Calculated properties

We ran LDA on a (001) film of NbC (about 9 Å thick, with Hf for the outermost Nb) and found that its workfunction is 3.87 eV.
We ran optB88-vdW on an isolated sheet of ordered HfS0.5Se1.5 (#12) (1 monolayer) and found that its calculated smallest valence-to-conduction band gap at the same k-point is 0.773 eV. Measurements on bulk HfS0.5Se1.5 (alloy, P-3m1) find a band gap of 1.35 eV (300 K, optical absorption edge).
We ran vdW-DF on a (001) slab of rutile (titania) (film 7.4 angstroms in thickness) and found that its ionization potential (IP) is 5.54 eV. Experiment gives the (001) surface of TiO2 (P42/mnm) an ionisation energy of 7.36 eV (single crystal, (001) face, photoelectron spectroscopy).
When a (11-20) slab of BaCu2Ga (#166) (film 4.3 angstroms in thickness) is calculated with PBE, the surface energy σ is 0.72 J m-2.